Simulation summary

At the r2SCAN meta-GGA level, tetragonal Sc2ZnGa (#123) shows an atomic volume of 18.5 Å3/atom.

According to r2SCAN meta-GGA, tetragonal Sr2Cu3O4Cl2 (#139) has an atomic volume of 17.2 Å3/atom. When it is measured, the volume is 17.07 Å³/atom (diffraction).